MnRuCo2Pb2 (P-3m1)
functional: DFT-PBE
volume per atom: 15.9 Å³/atom

In2Ga3PSb4 (R3m), -2% (10-10) biaxial strain
functional: DFT-PBE
volume per atom: 29.9 Å³/atom

Na2Te (P63/mmc)
functional: DFT-PBEsol
volume per atom: 27.2 Å³/atom
experiment: Na2Te (Fm-3m): volume = 32.42 Å³/atom (diffraction)

tetragonal PbTiO3 (P4mm)
functional: PBE+U
remark: doubtful: it relaxed to a cell whose proportions differ from the given one's by over 8%
volume per atom: 14.1 Å³/atom
experiment: volume = 12.66 Å³/atom (90 K, diffraction)

Nb3Ir (Pm-3n)
functional: DFT-PBEsol
volume per atom: 16.7 Å³/atom
experiment: volume = 16.92 Å³/atom (diffraction)

ZrGeO4 (Cmmm), at 4.5 GPa
functional: DFT-PBEsol
volume per atom: 10.9 Å³/atom
experiment: ZrGeO4 (I41/a) at ambient pressure: volume = 10.41 Å³/atom (diffraction)

TiSiO4 (F-43m)
functional: DFT-PBEsol
volume per atom: 20.6 Å³/atom

Li6NiPb2 (P-62m)
functional: MACE-MPA-0 (machine-learned potential)
volume per atom: 18.7 Å³/atom